HSE06@PBE run on MgGeN2 (magnesium germanium nitride) (No. 122) finished: calculated minimum direct energy gap = 3.895 eV; vs lab value: MgGeN2 (Pna21): band gap = 4.28 eV (film, optical transmittance)